Heusler Ru2MnGa in Fm-3m / r2SCAN+D3 / volume: 13.1 Å^3/atom
LaB4 in P4/mbm / LAK / volume: 11.4 Å^3/atom [measured: volume 11.21 Å³/atom (diffraction)]
CsDyZnTe3 in Cmcm / BEEF-vdW / volume: 38.2 Å^3/atom [measured: volume 35.46 Å³/atom (153 K, diffraction)]
orthorhombic stannous selenide in No. 62 / vdW-DF3-opt2 / volume: 27.0 Å^3/atom [measured: SnSe (Fm-3m): volume 27.27 Å³/atom (diffraction)]
gamma titanium monoaluminide / optB86b-vdW / volume: 16.0 Å^3/atom
Ni2VGa in Fm-3m / optB86b-vdW / volume: 11.9 Å^3/atom [measured: volume 12.23 Å³/atom (diffraction)]
rock salt vanadium(II) oxide / DFT (LDA) / volume: 8.7 Å^3/atom [measured: volume 8.57 Å³/atom (diffraction)]
Bi12GeO20 in I23 / HSE06+D3 / volume: 15.3 Å^3/atom [measured: volume 15.82 Å³/atom (diffraction)]
skutterudite CeFe4P12 / revPBE+D3 / volume: 13.1 Å^3/atom
tetragonal uranium diarsenide in No. 129 / MS2 / volume: 20.5 Å^3/atom [measured: volume 21.15 Å³/atom (diffraction)]
wurtzite cadmium monosulfide in No. 186 / RPBE / volume: 27.1 Å^3/atom [measured: volume 25.12 Å³/atom (diffraction)]
wolframite-type zinc tungsten oxide / DFT-r2SCAN / volume: 11.0 Å^3/atom [measured: volume 11.03 Å³/atom (diffraction)]
hexagonal rhenium diboride in No. 194 / PET-OMat (a learned potential that was trained on PBE), at its own relaxed structure and not DFT's / volume: 9.2 Å^3/atom [measured: volume 9.08 Å³/atom (diffraction)]
downeyite (selenious anhydride) / optB88-vdW / volume: 14.9 Å^3/atom [measured: volume 14.75 Å³/atom (286 K, diffraction)]
monoclinic nickel hexathiohypodiphosphate in No. 12 / BLYP (remark: it relaxed far from the starting structure) / volume: 38.6 Å^3/atom
antifluorite Mg2Ge in Fm-3m / RPBE / volume: 22.7 Å^3/atom
Pt2B in P63/mmc / SCAN / volume: 12.6 Å^3/atom
hexagonal disodium peroxide in No. 189 / MACE-MPA-0 (a learned potential that was trained on PBE), at its own relaxed structure and not DFT's / volume: 13.3 Å^3/atom [measured: volume 12.40 Å³/atom (diffraction)]
MnPd in Pm-3m / HSEsol / volume: 14.7 Å^3/atom [measured: volume 15.63 Å³/atom (diffraction)]
CsCl-type TmAu / PET-OMat (a learned potential that was trained on PBE), at its own relaxed structure and not DFT's / volume: 22.4 Å^3/atom [measured: volume 21.73 Å³/atom (diffraction)]
demicheleite-(I) (bismuth thioiodide) / vdW-DF2 / volume: 36.1 Å^3/atom [measured: volume 29.62 Å³/atom (diffraction)]
T′-Nd2CuO4 in I4/mmm / MS2 / volume: 13.5 Å^3/atom [measured: volume 13.57 Å³/atom (293 K, diffraction)]
orthorhombic B3 N1 O10 Pb3 in No. 62 / optB88-vdW / volume: 13.7 Å^3/atom [measured: volume 13.46 Å³/atom (293 K, diffraction)]
monoclinic cobalt diphosphide in No. 14 / r2SCAN0 / volume: 12.6 Å^3/atom